DFT results

crystal & space group & case & functional & result & measured \\
\hline
Pb$_{2}$SnSeTe$_{2}$ & P$\bar{3}$m1, No. 164 & - & HSE06 & computed bandgap energy 0.72 eV & - \\
(001)-oriented scheelite-type lead molybdate surface & - & 12.0 Å thick film & PBE & conduction band minimum below the vacuum level 4.18 eV & - \\
HfSeTe & P3m1 & sheet, 3 layers & PBE+D3(BJ) & average nearest-neighbor distance 2.734 Å; distance between the outermost atomic planes 16.16 Å; average spacing between adjacent layers 6.389 Å & - \\
NaLiCO$_{3}$ (lithium sodium carbonate) & C2/m, No. 12 & - & PBE & V/N 11.3 Å³/atom & NaLiCO3 (P1): volume 10.78 Å³/atom (295 K, diffraction) \\
(100)-oriented BaFeCoAs$_{2}$ surface & I$\bar{4}$m2, No. 119 & 3.9 Å thick film & MACE-MPA-0 (machine-learned potential) & surface energy γ 0.96 J m-2 & - \\
GaGe2SbTe5 & P3m1 & Pb substituting for Sb, 1 in 4 & rVV10 & lattice constant a 4.278 Å; c lattice constant 17.04 Å; average distance from the dopant site to its 6 nearest neighbors 3.223 Å; ΔV/V (per-atom volumes) 0.210 % & - \\
(11$\bar{2}$0)-oriented gamma-molybdenum monocarbide surface & - & 8.7 Å thick film & PBE & density of states N(E) averaged over approximately E$_{F}$ ± 0.2 eV 0.455 states/eV per atom & - \\
SnSiGe$_{2}$ & P$\bar{4}$m2, No. 115 & - & LDA & Voigt–Reuss–Hill shear modulus 46.94 GPa; polycrystalline Young's modulus (Hill) 114.7 GPa; formation energy referenced to the F$\bar{4}$3m phases of SiGe and SnGe 39.49 meV atom⁻¹; isotropic Poisson ratio (VRH) 0.222; aggregate compressional wave velocity V$_{P}$ 5.064 km s⁻¹; polycrystalline transverse sound velocity 3.028 km s⁻¹ & - \\
(010)-oriented Au$_{2}$Ag surface & Immm, No. 71 & 4.1 Å thick film & EAM (force field) & surface energy γ 1.03 J m-2 & - \\
MgZn3O4 & Pm & - & SevenNet-l3i5 (machine-learned potential) & V/N 12.4 Å³/atom & - \\
TaNi3 & Pmmn & (100) surface, 4.2 Å film & optB88-vdW & work function 5.01 eV & - \\
CdCl2-type cadmium bromide & - & free-standing 2D crystal, layer count 2 & HSEsol & computed lowest direct bandgap 4.205 eV & bulk CdBr2 (R-3m): band gap 4.5 eV \\
Bi$_{4}$S$_{3}$Te$_{3}$ & Cm, No. 8 & free-standing 2D crystal, 1L nanosheet & HSEsol & computed bandgap energy 1.51 eV & bulk Bi2Te1.5S1.5 (alloy, R-3m): band gap 0.2 eV (ARPES at 10-80 K) \\
PdNiSi$_{2}$ & Pmn2$_{1}$, No. 31 & neutral v$_{\mathrm{Ni}}$, 32 atoms per supercell & PBE & mean outward displacement of first-shell atoms from the defect site -0.031 Å; largest displacement of a host atom 0.126 Å & - \\
Cs3KSe6 & Cm & - & PBE & enthalpy of formation -0.82 eV per atom & - \\
(100)-oriented InGaS$_{3}$ surface & C2/m, No. 12 & 8.0 Å thick film & HSE06 & computed bandgap energy 2.62 eV & bulk InGaS3 (P61): band gap 2.73 eV (imaging spectroscopic ellipsometry) \\